Computed values

ordered Hf0.5Zr0.5(10-10) (space group R-3m, no. 166), 5.4 Å thick
functional: PBEsol
WF: 3.9 eV

Y2HfTiO7 (space group Cm), neutral O vacancy (site 2 of 5), 33-atom cell, from the pure elements
functional: MACE-MPA-0 (machine-learned potential)
E_form: 6.3 eV

skippenite (Bi2Se2Te) (space group R-3m, no. 166)
functional: HSE06
calculated largest spacing between adjacent energy levels near the Fermi level: 1.241 eV
calculated energy separation between the highest filled and lowest empty states: 1.241 eV
measured: Bi2Se2Te (alloy, R-3m): band gap = 0.25 eV (ARPES at 10-80 K)

ordered Ba0.5Sr0.5Zr0.5Ti0.5O3 (space group Pmm2, no. 25)
functional: LDA+U
remark: doubtful
harmonic mean of the directional hole effective masses: 1.240 mₑ

CrN (space group P-6m2, no. 187)
functional: PBE
N(E) within ~0.2 eV of E_F: 0.672 states/eV per atom
Fermi velocity averaged over the Fermi surface: 3.447 10⁵ m/s

CoNiSi4 (space group R-3m), (11-20) surface, 5.6 Å film
functional: LDA
WF: 5.1 eV

NbSi6Ta2 (space group C222, no. 21)
functional: PET-OMat-S (machine-learned potential)
arithmetic mean of the Voigt and Reuss shear moduli: 129.0 GPa
modulus of elasticity (Hill average): 311.9 GPa
highest zone-center phonon frequency of the computed cell: 395.0 cm-1
alloy formation enthalpy from the P6222 parent compounds TaSi2 and NbSi2: -2.955 meV/atom

ordered GaP0.8As0.2(11-20) (space group R3m, no. 160), 3.9 Å thick
functional: r2SCAN
CBM depth below vacuum: 3.6 eV

wolframite-type O4ScTa (space group P2/c, no. 13), neutral Sc-site vacancy (V_Sc), 24-atom simulation cell
functional: LDA
total spin moment per cell: 3 μB
largest local spin magnetic moment μ_spin: 0.807 μB

Sb2SeTe2, Bi substituting for Se in a sheet, under +1.2% of biaxial strain in its plane, 1 in 7
functional: LDA
WF: 4.9 eV

Pt3SSe5, P substituting for S in a sheet, 1 in 4
functional: PBEsol
ΔE_sub: 0.9 eV

GeMoSi(110) (space group I4mm, no. 107), 11.5 Å thick
functional: PBE
WF: 4.2 eV

Si7C4Ge3 (space group R3m)
functional: GFN1-xTB (tight binding)
remark: doubtful: it relaxed to a cell whose proportions differ from the given one's by over 8%
N(E) within ~0.4 eV of E_F: 0.114 states/eV per atom

CHf2N(10-10) (space group P-3m1, no. 164), 8.2 Å thick
functional: LDA
γ_surf: 3.0 J m⁻²

Al4CuPt(110) (space group Cmme, no. 67), 4.5 Å thick
functional: PBE
⟨d_NN⟩: 2.552 Å
distance between the top and bottom atomic planes of the slab: 2.766 Å
smallest interatomic separation: 2.533 Å

Ga3P2As (space group I-4m2), (100) surface, 3.9 Å film
functional: LDA
IP: 5.5 eV